{"compound": "Mg3B4", "space_group": "Immm, No. 71", "method": "linear response in PBEsol", "electron-phonon coupling constant λ": 0.26}
{"compound": "K4Si3B3O12Cl", "space_group": "P-43n", "method": "r2SCAN+rVV10", "E_form [eV/atom]": -2.65}
{"compound": "Tl2HgSiTe4", "space_group": "I-42m, No. 121", "method": "r2SCAN+rVV10", "mass per unit volume [g/cm3]": 7.58, "E_compound − E_competing phases [meV per atom]": -26, "atomization energy per atom [eV/atom]": 2.79, "measured": "density = 7.687 g/cm³ (tetragonal, X-ray density)"}
{"compound": "Pb2InNb3O10", "space_group": "Pmc21, No. 26", "method": "r2SCAN", "net magnetization [Bohr magnetons per atom]": 0.00}
{"compound": "Hg(IO3)2", "space_group": "P21/c, No. 14", "method": "HSE06", "calculated band gap Eg [eV]": 3.05}
{"compound": "PdH", "space_group": "P63mc", "method": "r2SCAN", "calculated band gap Eg [eV]": 0.00, "measured": "PdH (Fm-3m): band gap = 0 eV (a metal, no gap)"}
{"compound": "LiPdCuH2", "space_group": "R3m", "method": "r2SCAN", "mass per unit volume [g/cm3]": 6.22, "atomization energy per atom [eV/atom]": 2.98, "DOS at the Fermi level [per eV per atom]": 0.172}
{"compound": "TlSiH2Br", "space_group": "P21/m, No. 11", "method": "r2SCAN+rVV10", "E_form [eV/atom]": -0.32}
{"compound": "Ti2SnC MAX phase", "space_group": "P63/mmc", "method": "r2SCAN", "mass per unit volume [g/cm3]": 6.32, "E_compound − E_competing phases [meV per atom]": -40, "atomization energy per atom [eV/atom]": 5.86, "DOS at the Fermi level [per eV per atom]": 0.43, "measured": "density = 6.36 g/cm³"}
{"compound": "ThRhIn5", "space_group": "P4/mmm, No. 123", "method": "r2SCAN+rVV10", "mass per unit volume [g/cm3]": 9.16, "E_compound − E_competing phases [meV per atom]": -20, "atomization energy per atom [eV/atom]": 4.14, "DOS at the Fermi level [per eV per atom]": 0.54}
{"compound": "NaIrSi", "space_group": "P213, No. 198", "method": "HSE06", "calculated band gap Eg [eV]": 0.00}
{"compound": "CaAl2Si2-type BaMg2As2", "system": "temperature: 300, grain: 50", "method": "Boltzmann equation in r2SCAN", "κl,avg (300 K, phonon BTE, r2SCAN) [W/(m·K)]": 6.16, "lowest directional κL at 300 K (r2SCAN, phonon BTE) [W/(m·K)]": 5.13, "max/min LTC anisotropy at 300 K (DFT-r2SCAN + BTE)": 1.30, "average frequency-normalised phonon linewidth at 300 K (Boltzmann transport, r2SCAN) [%]": 1.0, "off-diagonal fraction κOD/κL at 300 K (BTE, r2SCAN) [%]": 1, "lattice thermal conductivity κL at 300 K with 50 nm grains (r2SCAN) [W/(m·K)]": 3.2}
{"compound": "KSrAu2Sb2", "space_group": "P-6m2, No. 187", "method": "r2SCAN+rVV10", "calculated band gap Eg [eV]": 0.00}
{"compound": "Zr2TiBr6", "space_group": "Cm, No. 8", "method": "rev-vdW-DF2", "E_form [eV/atom]": -1.29}
{"compound": "KGeTe", "space_group": "Cmcm, No. 63", "method": "r2SCAN", "E_form [eV/atom]": -0.49}
{"compound": "LiTcRu2Rh2", "space_group": "P-6m2, No. 187", "method": "r2SCAN", "net magnetization [Bohr magnetons per atom]": 0.00}
{"compound": "Th3P4", "space_group": "I-43d, No. 220", "method": "r2SCAN", "net magnetization [Bohr magnetons per atom]": 0.00}
{"compound": "InSCl", "space_group": "Pmmn, No. 59", "method": "HSE06", "calculated minimum direct energy gap [eV]": 2.62}
{"compound": "PtGe2O6", "space_group": "Pmn21, No. 31", "system": "temperature: 300", "method": "Boltzmann equation in PET-MAD, on a structure that the potential relaxed and DFT didn't", "fractional contribution of the wave-like channel to κph at T = 300 K from the BTE using a machine-learning potential (MLP) [%]": 2, "fraction of the scattering of heat-carrying phonons arising from four-phonon (4ph) processes at 300 K in a Boltzmann transport calculation with a machine learning interatomic potential (MLIP) [%]": 4, "Λ50 at 300 K (phonon BTE, MLIP) [nm]": 63.1}
{"compound": "YBiS2I2", "space_group": "Pmm2, No. 25", "method": "HSE06", "calculated band gap Eg [eV]": 2.48}
{"compound": "KMn2AsSe", "space_group": "I4mm, No. 107", "method": "r2SCAN+rVV10", "net magnetization [Bohr magnetons per atom]": 0.00}
{"compound": "CsNb2HO5", "space_group": "Pna21", "method": "HSE06", "calculated minimum direct energy gap [eV]": 3.57}
{"compound": "LuHS", "space_group": "P-6m2", "method": "r2SCAN+D4", "electron Fröhlich coupling constant α": 0.52, "Fröhlich polaron binding energy for electrons [meV]": 30.4, "hole Fröhlich coupling constant α": 0.48, "hole Fröhlich polaron binding energy E_pol [meV]": 27.8, "static dielectric constant used in the polaron calculation": 13.3, "⟨ħω_LO⟩ [meV]": 59}
{"compound": "K9Se", "space_group": "P-3m1, No. 164", "method": "r2SCAN", "mass per unit volume [g/cm3]": 1.04, "E_compound − E_competing phases [meV per atom]": 59, "atomization energy per atom [eV/atom]": 1.35, "DOS at the Fermi level [per eV per atom]": 0.60}